First-principles data

LDA gives As₂B₃GaN₂ [P6̄m2] a V/N of 16.2 A^3/atom.
SevenNet-0 (machine-learned potential) gives pyrite-type PtBi2 [Pa-3] a V/N of 26.6 A^3/atom. Measurements on PtBi2 (Pa-3) find a volume of 25.08 Å³/atom (diffraction).
AM05 gives Sn2C3Si3 [Amm2] a computed E_gap of 0.00 eV.
HSE06 gives FeGa₅Y₃ [P6̄2m] a total magnetic moment per atom of 0.34 μ_B/atom.
r2SCAN+rVV10 gives Mo₂TaTe₆ [C2/m] a computed E_gap of 0.00 eV.
MS1 gives Cu₅Ni₂Pt₇W₂ [I4̄2m] a N(E) within ~0.4 eV of EF of 0.704 states/eV per atom.
HSE06+D3 gives As₂O₂S [P1] a V/N of 20.3 A^3/atom.
r2SCAN+rVV10 predicts that Ge₃SSe₃Te₂ [P3m1] (biaxially strained by -2.4% in the (0001) plane) has a N(E) within ~0.2 eV of EF of 0.486 states/eV per atom.